First-principles data

* rhombohedral Sn4S7Te (R3m, no. 160), +2% equibiaxial strain in (0001): HSE computed band gap 0.98 eV
* hexagonal lead zinc telluride (PbZnTe2) (P6_3mc, no. 186): GGA-PBE hole effective mass (harmonic mean over directions) 0.446 m_0
* rhombohedral magnesium zinc oxide (Mg3ZnO4) (R-3m, no. 166), 6 GPa: PET-OMAD-S (machine-learned potential) V/N 9.2 Å³/atom
* Sn2TiS6 (C2/m): rev-vdW-DF2 crystal density 4.028 g cm⁻³, average nearest-neighbor distance ⟨d_NN⟩ 2.511 Å, cell length a 13.11 Å, unit-cell edge length b 3.591 Å, unit-cell parameter c 8.638 Å, interaxial angle β in the conventional cell 104.5 deg
* 3R-molybdenum diselenide, -1% equibiaxial strain in (0001): PBE+D3(BJ) wavenumber of the lowest-lying optical phonon at the Brillouin zone centre (negative if imaginary) 169.3 cm^-1
* rhombohedral BiOF (bismuth oxyfluoride) (R-3m, no. 166): r²SCAN computed minimum direct band gap 3.636 eV [expt.: BiOF (P4/nmm): band gap 3.64 eV (optical gap)]
* orthorhombic W2SSe3 (Pmn2_1, no. 31), -0.75% equibiaxial strain in (001): PBE+D3(BJ) hole effective mass (harmonic mean over directions) 0.828 m_0, strain energy per atom 1.785 meV/atom, mean in-plane normal stress in the tension-positive convention -1.913 GPa
* α-Sn2P2O7 (P21/c): GGA-PBE heat of formation -1.83 eV/atom
* tetragonal tin cadmium oxide (SnCdO2) (P4/nmm, no. 129): DFT-LDA heat of formation -1.22 eV/atom
* tetragonal lithium magnesium hydride (LiMgH2) (P4/mmm, no. 123): vdW-DF V/N 12.4 Å³/atom
* CuIn4GaS8 (F-43m): DFT-LDA wavenumber of the lowest-lying optical phonon at the Brillouin zone centre (negative if imaginary) 41.44 cm^-1
* cubic intermetallic CrIr3 (Pm-3m, no. 221): GGA-PBE electronic DOS in a window of about ±0.2 eV centered on the Fermi energy 0.730 states/eV per atom, ⟨v_F⟩ 5.451 10⁵ m/s, spin polarisation of the electronic states near the Fermi level 41.85 %, largest single-site spin moment (m_max) 1.642 μB
* TaLuS2Se2, ultrathin sheet: r²SCAN (remark: doubtful) ionization potential (IP) 5.97 eV
* trigonal Ge2C (P3m1, no. 156), 4 GPa: GGA-PBEsol (remark: doubtful: the k-mesh, or the interpolation on it, may be too coarse) average nearest-neighbor distance ⟨d_NN⟩ 2.080 Å, largest Ge–ligand distance in the first coordination shell 2.721 Å
* tetragonal strontium tantalum tin oxide (Sr2TaSnO6) (P4/mmm, no. 123): GGA-PBEsol crystal density 6.915 g cm⁻³, average nearest-neighbor distance ⟨d_NN⟩ 2.181 Å, cell length a 4.085 Å, unit-cell parameter c 8.215 Å, average distance from the Ta site to its 6 nearest neighbors 2.014 Å
* rhombohedral GaInNAs (R3m, no. 160), +3.38% shear, axes [0001] and [1-100]: PBE+D3 electronic DOS in a window of about ±0.2 eV centered on the Fermi energy 0.326 states/eV per atom